Relaxed structures from a DFT study of interstitial As in BeO (P63mc)

They can include metastable forms, forms that only their symmetry keeps from distorting, and reference structures, such as a clean host or a free molecule. Many lattices were held, and may come from another functional.

A supercell with the defect (1 As, 36 Be and 36 O atoms, charge +3), relaxed in r2SCAN:
73
Lattice="8.0785 0 0 4.0393 6.9962 0 0 0 8.7474" pbc="T T T"
O 2.959 1.763 1.461
O 5.34 5.886 1.461
O 5.456 1.553 1.645
O 8.023 1.588 1.639
O 6.77 3.829 1.645
O 8.042 6.241 1.639
O 4.053 3.88 1.66
O 9.43 3.888 1.661
O 10.774 6.215 1.661
As 1.487 0.698 1.763
Be 4.16 0.82 2.072
Be 6.757 5.319 2.072
Be 6.694 0.74 2.22
Be 5.395 3.106 2.175
Be 2.728 3.208 2.184
Be 8.094 3.164 2.22
Be 3.974 5.365 2.184
Be 9.419 5.447 2.173
Be 2.497 0.115 3.508
O 3.909 0.778 3.807
O 6.721 0.784 3.848
O 2.678 3.138 3.839
O 5.377 3.117 3.831
O 8.069 3.119 3.848
O 4.008 5.443 3.839
O 9.408 5.453 3.826
O 6.668 5.557 3.807
O 1.373 0.764 4.357
Be 5.421 1.592 4.394
Be 8.002 1.6 4.443
Be 6.718 3.839 4.394
Be 4.035 3.89 4.381
Be 9.413 3.908 4.391
Be 10.748 6.22 4.391
Be 8.175 6.164 4.457
Be 2.763 1.783 4.589
Be 5.224 6.046 4.589
O 5.382 1.555 5.999
O 4.037 3.889 6.004
O 6.731 3.892 5.999
O 9.419 3.899 6.016
O 8.077 6.221 6.021
O 10.759 6.22 6.016
Be 1.342 0.782 6.063
O 2.735 1.604 6.15
O 8.039 1.578 6.087
O 5.365 6.16 6.15
Be 4.081 0.773 6.577
Be 6.712 0.767 6.566
Be 5.375 3.117 6.557
Be 8.079 3.135 6.566
Be 2.686 3.186 6.59
Be 3.971 5.412 6.59
Be 6.759 5.411 6.577
Be 9.428 5.442 6.578
O 4.094 0.766 8.185
O 6.742 0.767 8.203
O 5.389 3.109 8.206
O 8.095 3.109 8.203
O 2.691 3.171 8.182
O 3.987 5.415 8.182
O 6.771 5.403 8.185
O 9.42 5.446 8.217
O 1.398 0.75 8.624
Be 8.02 1.59 8.631
Be 2.841 1.653 8.575
Be 5.376 6.043 8.575
Be 5.426 1.558 8.719
Be 4.043 3.885 8.746
Be 6.75 3.852 8.719
Be 9.429 3.903 8.74
Be 8.095 6.21 8.703
Be 10.761 6.209 8.74

A supercell with the defect (1 As, 96 Be and 96 O atoms, charge +3), relaxed in r2SCAN:
193
Lattice="10.7714 0 0 5.3857 9.3283 0 0 0 13.1211" pbc="T T T"
O 2.977 1.8 1.462
O 6.664 8.179 1.461
O 5.464 1.568 1.634
O 10.707 1.593 1.639
O 4.077 3.94 1.649
O 8.107 6.144 1.634
O 5.359 6.159 1.649
O 9.382 8.576 1.62
As 1.489 0.693 1.742
O 8.102 1.541 1.659
O 6.754 3.874 1.651
O 9.448 3.874 1.659
O 12.131 3.887 1.654
O 10.766 6.226 1.652
O 13.458 6.223 1.654
O 14.818 8.54 1.654
O 12.109 8.553 1.652
Be 4.18 0.829 2.075
Be 8.106 7.627 2.076
Be 9.355 0.732 2.238
Be 6.764 0.773 2.185
Be 5.413 3.136 2.176
Be 8.09 3.103 2.192
Be 2.755 3.244 2.194
Be 10.777 3.195 2.238
Be 4.03 5.447 2.192
Be 6.724 5.405 2.176
Be 9.446 5.417 2.186
Be 12.118 5.466 2.185
Be 5.301 7.652 2.194
Be 10.784 7.767 2.172
Be 13.444 7.763 2.185
Be 2.524 0.099 3.488
O 3.918 0.766 3.8
O 6.713 0.782 3.84
O 5.375 3.109 3.835
O 8.079 3.11 3.842
O 4.029 5.449 3.847
O 6.728 5.452 3.835
O 9.413 5.457 3.84
O 12.106 5.451 3.838
O 10.764 7.779 3.832
O 13.451 7.781 3.838
O 8.029 7.886 3.801
O 9.434 0.775 3.861
O 2.685 3.139 3.853
O 10.778 3.105 3.862
O 5.358 7.767 3.853
O 1.371 0.765 4.255
Be 5.43 1.599 4.397
Be 8.07 1.565 4.396
Be 4.05 3.919 4.397
Be 6.734 3.886 4.381
Be 9.412 3.889 4.396
Be 12.101 3.927 4.405
Be 5.364 6.193 4.397
Be 8.063 6.158 4.397
Be 10.772 6.211 4.387
Be 13.454 6.226 4.388
Be 14.769 8.546 4.405
Be 12.125 8.555 4.386
Be 10.729 1.58 4.479
Be 9.526 8.492 4.467
Be 2.657 1.763 4.613
Be 6.536 8.478 4.613
O 5.373 1.554 6.01
O 8.066 1.557 6.028
O 4.036 3.897 6.033
O 6.727 3.89 6.019
O 9.417 3.897 6.028
O 12.114 3.895 6.042
O 5.375 6.217 6.033
O 8.072 6.231 6.011
O 10.764 6.227 6.023
O 13.455 6.224 6.027
O 9.416 8.556 6.039
O 12.107 8.554 6.023
O 14.802 8.551 6.042
O 10.738 1.574 6.106
O 2.714 1.602 6.156
O 6.702 8.51 6.156
Be 1.324 0.791 6.621
Be 4.06 0.789 6.61
Be 6.731 0.777 6.569
Be 9.396 0.779 6.594
Be 5.385 3.122 6.571
Be 8.072 3.114 6.57
Be 10.757 3.136 6.594
Be 2.697 3.171 6.633
Be 4.028 5.449 6.572
Be 6.721 5.437 6.571
Be 9.426 5.444 6.569
Be 12.113 5.456 6.573
Be 5.336 7.741 6.633
Be 8.08 7.751 6.61
Be 10.786 7.766 6.587
Be 13.45 7.772 6.573
O 4.053 0.777 8.23
O 6.731 0.779 8.207
O 9.411 0.776 8.228
O 2.695 3.135 8.246
O 5.388 3.112 8.206
O 8.078 3.111 8.211
O 10.766 3.123 8.228
O 4.034 5.446 8.21
O 6.732 5.44 8.206
O 9.424 5.443 8.208
O 12.113 5.45 8.212
O 5.365 7.761 8.246
O 8.087 7.763 8.23
O 10.773 7.774 8.212
O 13.455 7.775 8.212
O 1.344 0.78 8.284
Be 2.734 1.585 8.719
Be 5.405 1.564 8.749
Be 8.066 1.561 8.749
Be 10.725 1.582 8.72
Be 6.735 3.885 8.745
Be 9.414 3.895 8.749
Be 8.081 6.198 8.749
Be 10.77 6.219 8.748
Be 13.459 6.222 8.748
Be 6.727 8.501 8.719
Be 12.117 8.553 8.748
Be 4.055 3.904 8.752
Be 12.108 3.911 8.755
Be 5.379 6.197 8.752
Be 9.44 8.543 8.75
Be 14.785 8.547 8.755
O 2.702 1.558 10.402
O 5.401 1.56 10.39
O 8.085 1.555 10.398
O 10.775 1.553 10.408
O 4.053 3.893 10.387
O 6.74 3.882 10.396
O 9.428 3.882 10.398
O 12.112 3.899 10.391
O 5.388 6.204 10.387
O 8.082 6.204 10.39
O 10.771 6.219 10.396
O 13.463 6.22 10.397
O 6.734 8.542 10.402
O 9.435 8.545 10.386
O 12.118 8.551 10.396
O 14.798 8.55 10.391
Be 1.354 0.774 10.486
Be 4.079 0.765 10.886
Be 6.745 0.775 10.919
Be 9.409 0.762 10.91
Be 5.397 3.116 10.919
Be 8.083 3.108 10.927
Be 10.777 3.132 10.91
Be 2.698 3.155 10.886
Be 4.037 5.443 10.919
Be 6.733 5.43 10.919
Be 9.434 5.433 10.919
Be 12.118 5.454 10.926
Be 5.349 7.748 10.885
Be 8.11 7.747 10.886
Be 10.786 7.766 10.918
Be 13.455 7.768 10.926
O 4.089 0.772 12.531
O 2.705 3.163 12.517
O 5.345 7.738 12.517
O 8.11 7.734 12.531
O 6.757 0.774 12.577
O 9.437 0.766 12.572
O 5.395 3.113 12.581
O 8.094 3.101 12.592
O 10.788 3.106 12.573
O 4.034 5.445 12.572
O 6.735 5.433 12.581
O 9.442 5.423 12.577
O 12.117 5.447 12.586
O 10.778 7.771 12.581
O 13.46 7.773 12.586
O 1.403 0.745 12.991
Be 10.69 1.602 13.021
Be 2.866 1.673 12.959
Be 6.717 8.341 12.958
Be 9.443 8.541 13.047
Be 5.445 1.566 13.077
Be 8.081 1.552 13.112
Be 4.063 3.92 13.099
Be 6.746 3.879 13.111
Be 9.429 3.887 13.111
Be 12.129 3.909 13.096
Be 5.369 6.181 13.099
Be 8.099 6.162 13.077
Be 10.777 6.216 13.107
Be 13.461 6.221 13.11
Be 12.123 8.548 13.107
Be 14.797 8.531 13.096

A supercell with the defect (1 As, 36 Be and 36 O atoms, charge +3), relaxed in HSE06 with r2SCAN's correction to the forces for the k-mesh:
73
Lattice="8.0527 0 0 4.0263 6.9738 0 0 0 8.7199" pbc="T T T"
O 2.946 1.758 1.456
O 5.32 5.87 1.456
O 5.439 1.549 1.64
O 8.007 1.577 1.639
O 6.748 3.815 1.64
O 8.015 6.222 1.635
O 4.041 3.867 1.653
O 9.4 3.877 1.655
O 10.738 6.195 1.655
As 1.49 0.691 1.754
Be 4.144 0.819 2.07
Be 6.733 5.303 2.07
Be 6.675 0.737 2.213
Be 5.378 3.096 2.168
Be 2.719 3.199 2.178
Be 8.069 3.152 2.213
Be 3.959 5.347 2.178
Be 9.387 5.43 2.166
Be 2.488 0.116 3.492
O 3.898 0.776 3.796
O 6.699 0.781 3.836
O 2.668 3.129 3.825
O 5.359 3.107 3.818
O 8.043 3.109 3.836
O 3.995 5.426 3.825
O 9.378 5.436 3.812
O 6.647 5.538 3.796
O 1.368 0.762 4.346
Be 5.402 1.587 4.38
Be 7.974 1.596 4.432
Be 6.696 3.828 4.38
Be 4.022 3.878 4.365
Be 9.383 3.896 4.377
Be 8.145 6.147 4.439
Be 10.713 6.2 4.377
Be 2.754 1.773 4.573
Be 5.211 6.029 4.573
Be 1.338 0.779 6.037
O 5.365 1.55 5.981
O 4.025 3.876 5.984
O 6.709 3.879 5.981
O 9.388 3.887 5.997
O 8.051 6.201 6.003
O 10.724 6.2 5.997
O 2.726 1.598 6.132
O 8.012 1.574 6.068
O 5.349 6.14 6.132
Be 6.69 0.764 6.547
Be 5.359 3.107 6.536
Be 8.053 3.125 6.547
Be 4.068 0.77 6.556
Be 2.678 3.176 6.567
Be 3.959 5.394 6.567
Be 6.737 5.394 6.556
Be 9.397 5.425 6.556
O 4.082 0.763 8.16
O 6.722 0.764 8.179
O 5.372 3.099 8.18
O 8.07 3.098 8.179
O 2.682 3.162 8.156
O 3.973 5.398 8.156
O 6.751 5.385 8.16
O 9.39 5.429 8.191
Be 2.832 1.648 8.548
Be 5.358 6.024 8.548
O 1.397 0.746 8.603
Be 7.997 1.583 8.611
Be 5.408 1.554 8.694
Be 6.728 3.839 8.694
Be 4.031 3.873 8.718
Be 9.399 3.891 8.712
Be 8.069 6.19 8.678
Be 10.726 6.188 8.712

A supercell with the defect (1 As, 36 Be and 36 O atoms, charge +3), relaxed in PBEsol with r2SCAN's correction to the forces for the k-mesh:
73
Lattice="8.0834 0 0 4.0417 7.0004 0 0 0 8.7516" pbc="T T T"
Be 4.045 3.888 -0.001
O 2.966 1.765 1.462
O 5.345 5.884 1.462
O 5.459 1.557 1.644
O 8.01 1.599 1.629
O 6.771 3.83 1.644
O 8.047 6.245 1.645
O 4.056 3.882 1.659
O 9.435 3.891 1.66
O 10.78 6.22 1.66
As 1.481 0.702 1.774
Be 4.16 0.821 2.076
Be 6.76 5.324 2.076
Be 6.698 0.742 2.218
Be 5.397 3.109 2.175
Be 2.727 3.209 2.187
Be 8.097 3.165 2.218
Be 3.975 5.371 2.187
Be 9.424 5.45 2.173
Be 2.514 0.106 3.509
O 3.923 0.778 3.813
O 6.727 0.783 3.848
O 2.679 3.14 3.838
O 5.379 3.119 3.83
O 8.076 3.12 3.848
O 4.011 5.447 3.838
O 9.419 5.454 3.824
O 6.678 5.551 3.813
O 1.379 0.762 4.358
Be 5.421 1.591 4.392
Be 8.007 1.601 4.446
Be 6.723 3.845 4.392
Be 4.039 3.892 4.38
Be 9.42 3.909 4.391
Be 10.757 6.223 4.391
Be 8.184 6.165 4.46
Be 2.766 1.78 4.593
Be 5.232 6.05 4.593
O 5.385 1.557 6.001
O 4.04 3.891 6.005
O 6.734 3.893 6.002
O 9.425 3.901 6.018
O 8.083 6.224 6.028
O 10.765 6.223 6.018
Be 1.344 0.782 6.078
O 8.043 1.58 6.089
O 2.738 1.603 6.161
O 5.37 6.163 6.161
Be 4.085 0.772 6.582
Be 6.713 0.767 6.569
Be 5.379 3.119 6.559
Be 8.083 3.139 6.569
Be 2.688 3.19 6.592
Be 3.972 5.414 6.592
Be 6.765 5.413 6.582
Be 9.434 5.445 6.583
O 4.097 0.764 8.192
O 6.742 0.766 8.204
O 5.391 3.113 8.208
O 8.099 3.115 8.204
O 2.691 3.176 8.188
O 3.986 5.419 8.188
O 6.778 5.407 8.192
O 9.425 5.45 8.223
O 1.394 0.753 8.617
Be 2.836 1.65 8.576
Be 8.024 1.591 8.636
Be 5.379 6.055 8.575
Be 5.427 1.56 8.725
Be 6.752 3.855 8.725
Be 9.433 3.905 8.744
Be 8.099 6.215 8.712
Be 10.766 6.214 8.744
